Simulation summary

tetragonal SnSc$_2$Te$_4$ (I$\bar{4}$m2, #119) by GGA-PBEsol => calculated minimum vertical band gap 0.291 eV
fluorite-type lutetium dihydride by PET-MAD-S 1.6 (machine-learned potential) (remark: without LO-TO splitting) => ω$_{max}$(Γ) 1244 cm⁻¹; vs experiment: highest zone-centre phonon = 1200 cm⁻¹ (powder, Raman spectroscopy)
orthorhombic TaW$_2$MoSe$_8$ (Pmm2, #25), +1% biaxial strain in the (010) plane by PBE+D3(BJ) => V/N 20.5 Å³ per atom
orthorhombic Hf$_3$SiO$_8$ (Immm, #71) by r²SCAN (remark: doubtful) => calculated minimum vertical band gap 3.347 eV
cubic Ba$_2$YNbO$_6$ (BYNO) (Fm$\bar{3}$m, #225), +1.5% biaxial strain in the (110) plane by GGA-PBE (remark: doubtful) => static dielectric constant 123.2; vs experiment: unstrained Ba2YNbO6 (Fm-3m): static permittivity = 33 (at 1 MHz)
NbZr2O6 (Immm), at 4 GPa by r²SCAN => calculated VBM–CBM gap 0.00 eV
monoclinic W$_2$MoGe$_2$Si$_4$ (Cm, #8), -4.5% uniaxial strain along [010] by TPSS => electronic density of states near the Fermi level (within about 0.2 eV) 0.190 states/eV per atom
ferroelectric sodium nitrite, +1.6% uniaxial strain along [010], other dimensions held by GGA-PBE => wavenumber of the lowest-lying optical phonon at the Brillouin zone centre (negative if imaginary) 115.8 cm⁻¹
corundum-type indium(III) oxide (R$\bar{3}$c, #167), +3.6% biaxial strain in the (0001) plane by LAK => V/N 13.7 Å³ per atom; vs experiment: unstrained In2O3 (R-3c): volume = 12.61 Å³/atom (diffraction)
trigonal MgCd$_2$O$_3$ (P$\bar{3}$m1, #164), -2% biaxial strain in the (0001) plane by GGA-PBE => V/N 12.0 Å³ per atom
chalcopyrite copper gallium telluride by vdW-DF-C09 => V/N 27.8 Å³ per atom
CeH3O3 (P63/m, hexagonal) by PET-OMat-S (machine-learned potential) => V/N 10.2 Å³ per atom
rhombohedral Ge$_4$S$_3$Se (R$\bar{3}$m, #166) by PET-OMAD-S (machine-learned potential) => elastic stiffness constant C$_{44}$ 60.53 GPa
rhombohedral InAuSb$_2$ (R3m, #160) by PET-OMat-S (machine-learned potential) => wavenumber of the lowest-lying optical phonon at the Brillouin zone centre (negative if imaginary) 26.16 cm⁻¹
orthorhombic GeSiO$_4$ (Cmmm, #65), +2.4% uniaxial strain along [001], other dimensions held by GGA-PBEsol => wavenumber of the lowest-lying optical phonon at the Brillouin zone centre (negative if imaginary) 194.5 cm⁻¹, average high-frequency dielectric constant 4.002
rhombohedral Li$_2$CaMn$_3$O$_8$ (R$\bar{3}$m, #166) by r²SCAN => maximum site-projected spin moment 2.544 μ_B
monoclinic YGaAl$_2$O$_6$ (Cm, #8) by HSE06@PBE => calculated minimum vertical band gap 5.128 eV
Ti3AlC2 (P63/mmc) by revTPSS (remark: doubtful: the average over energy may be far from the value at the Fermi level itself, and can even change the other way) => electronic density of states near the Fermi level (within about 0.4 eV) 0.321 states/eV per atom
orthorhombic TiTaSiGe (Pmmm, #47), -2% biaxial strain in the (001) plane by r²SCAN => V/N 15.4 Å³ per atom
tetragonal MgMnSe$_2$ (P$\bar{4}$m2, #115), at 0.5 GPa by r²SCAN => magnetic moment per atom 0.00 Bohr magnetons per atom
tetragonal CuO (cupric oxide) (P4$_2$/mmc, #131), +3% biaxial strain in the (100) plane by GGA-PBEsol => V/N 11.1 Å³ per atom; vs experiment: unstrained CuO (C2/c): volume = 10.13 Å³/atom (diffraction)
tetragonal BaSr$_2$Ti$_3$O$_9$ (P4/mmm, #123), +1.6% biaxial strain in the (001) plane, other dimensions held by optB88-vdW => calculated minimum vertical band gap 2.035 eV
HfGeTi2Se8 (Pmm2) by r²SCAN => electronic density of states near the Fermi level (within about 0.4 eV) 0.219 states/eV per atom
cubic BaBrI (F$\bar{4}$3m, #216), at 4 GPa by PBE0 => calculated minimum vertical band gap 5.718 eV; vs experiment: BaBrI (Pnma) at ambient pressure: optical gap = 5.35 eV (exciton peak in VUV luminescence excitation spectrum)
monoclinic MgZnO$_2$ (Cm, #8) by PBE+D3(BJ) (remark: doubtful: it includes the strain energy of another functional's geometry) => heat of formation -2.06 eV atom⁻¹
orthorhombic WMo$_3$S$_8$ (Imm2, #44), -1% uniaxial strain along [001] by r2SCAN+D3(BJ) => lattice parameter along the a axis 3.177 Å, b-axis lattice constant 24.71 Å, cell length c 5.436 Å, density 5.667 g/cc, mean NN distance 2.393 Å, minimum first-shell distance around Mo 2.392 Å
hexagonal TiHfC$_2$ (P6$_3$mc, #186) by GGA-PBE => heat of formation -0.38 eV atom⁻¹
tetragonal Th$_2$Ge (I4/mcm, #140) by r²SCAN => wavenumber of the lowest-lying optical phonon at the Brillouin zone centre (negative if imaginary) 50.13 cm⁻¹
orthorhombic Nb$_2$O$_5$ (niobium(V) oxide) (Pbam, #55), +0.75% biaxial strain in the (010) plane by GGA-PBE => average electron effective mass 0.98 mₑ; vs experiment: Nb2O5 (α): electron mass = 4 m_e (oxygen-deficient, n-type, Seebeck effect)
tetragonal Sc$_4$AlN$_5$ (I4/mmm, #139), at 2.5 GPa by HSE => calculated VBM–CBM gap 1.05 eV
tetragonal MgVPBr (P4/mmm, #123) by revPBE => magnetic moment per atom 0.00 Bohr magnetons per atom
monoclinic LaYLu$_2$O$_6$ (Pm, #6), -1% uniaxial strain along [100] by r²SCAN (remark: doubtful: the result may have an error that comes from the set-up or the analysis) => distance from lutetium to the furthest atom in its first coordination sphere 2.542 Å